intermetallic PdIn (P6_3/mmc) by GGA-PBEsol (remark: doubtful) => Fermi-surface average of vF 8.664 10⁵ m/s
hafnium molybdenum phosphide HfMoP (P-62m), in the HfTiP lattice by HSE12 => calculated band gap Eg 0.00 eV
In2ScAsS3 (Cm) by GGA-PBEsol => elastic Debye temperature θD 177.2 K
rubidium lithium tungsten oxide RbLiWO4 (I-4) by r²SCAN => formation enthalpy -2.41 eV/atom
MgYAu2Ga2 (P-3m1) by r²SCAN => D(E) averaged from about 0.2 eV below to about 0.2 eV above EF 0.430 states/eV per atom, directionally averaged bare plasma frequency 5.746 eV, ab-plane unscreened plasma frequency 6.139 eV, unscreened plasma frequency along c 4.867 eV, orientation-averaged ρλ product 11.83 10⁻¹⁶ Ω m², ab-plane ρ × λ 10.68 10⁻¹⁶ Ω m²
intermetallic ZrRh2Ni (P4/mmm) by GGA-PBEsol (remark: without LO-TO splitting) => ω_max(Γ) 233 cm-1
hafnium palladium cobalt silicide HfPdCoSi2 (I-4m2) by r2SCAN-L => D(E) averaged from about 0.2 eV below to about 0.2 eV above EF 0.611 states/eV per atom
intermetallic YAu2In2 (I4/mmm) by LDA (VWN) => D(E) averaged from about 0.2 eV below to about 0.2 eV above EF 0.481 states/eV per atom
intermetallic Nb3Sc2Zn (P4/mmm) by PET-OMat-S (machine-learned potential) => GH 21.99 GPa, Young's modulus (Voigt–Reuss–Hill average) 61.63 GPa, elastic constant C11 148.1 GPa, elastic constant C12 77.20 GPa, elastic constant C13 77.06 GPa, elastic constant C33 180.4 GPa
nickel gallium germanide NiGaGe (P4/nmm) by MACE-MPA-0 (machine-learned potential) => elastic constant C44 40.53 GPa, Hill-averaged Poisson ratio 0.320, speed of sound (longitudinal, polycrystalline) 4.457 km/s, transverse elastic wave velocity in the polycrystal 2.295 km/s, elastic Debye temperature θD 310.8 K
zirconium palladium silicide ZrPd2Si2 (I4/mmm) by PET-OMAD-S (machine-learned potential) (remark: without LO-TO splitting) => ω_max(Γ) 548 cm-1
cubic antiperovskite Ca3GeO (Pm-3m), at 8 GPa by r²SCAN => a 4.550 Å, crystal density 3.682 g cm⁻³, mean nearest-neighbour (NN) spacing 2.463 Å, shortest bond length from O to its first coordination sphere 2.275 Å, maximum first-shell bond length around oxygen 2.275 Å, ΔV/V0 -9.526 % [experimental value: Ca3GeO (Pm-3m) at ambient pressure: a = 4.728 Å (diffraction)]